IrCoCu2Al6 (P-3m1), P-3m1 ordering, 33% unlike pairs | MACE-MPA-0 (machine-learned potential) | compression modulus: 135 GPa
ZnSnCl6 (R-3) | PBEsol | V/N: 22.7 Å³ per atom
Hf2Al2NbN5 (R-3m) | optB86b-vdW | density of states N(E) averaged over approximately E<sub>F</sub> ± 0.2 eV: 0.176 states/eV per atom
monoclinic Al<sub>5</sub>Ga<sub>3</sub>N<sub>4</sub>As<sub>4</sub> (Cm) | r2SCAN | compression modulus: 103 GPa
BaNiO2 (Cmcm), +1.6% (100) biaxial strain | HSE06 | V/N: 16.1 Å³ per atom; vs observed: unstrained BaNiO2 (Cmcm): volume 15.58 Å³/atom (diffraction)
tetragonal CuAuLi<sub>8</sub> intermetallic (I4<sub>1</sub>/a), -1% biaxial strain in the (001) plane | r2SCAN | length of lattice vector a: 8.713 Å | c lattice constant: 8.347 Å | crystallographic density D<sub>x</sub>: 3.313 g/cc | mean nearest-neighbour distance: 2.694 Å | shortest Au–neighbor distance in the first coordination shell: 2.734 Å | longest Au–neighbour distance in the first coordination sphere: 2.817 Å
Mn2S3 (R-3c) | PBEsol | formation energy per atom: -0.68 eV per atom
tetragonal zirconium nickel arsenide (ZrNi<sub>2</sub>As<sub>2</sub>) (I4/mmm) | AM05 | density of states N(E) averaged over approximately E<sub>F</sub> ± 0.2 eV: 0.510 states/eV per atom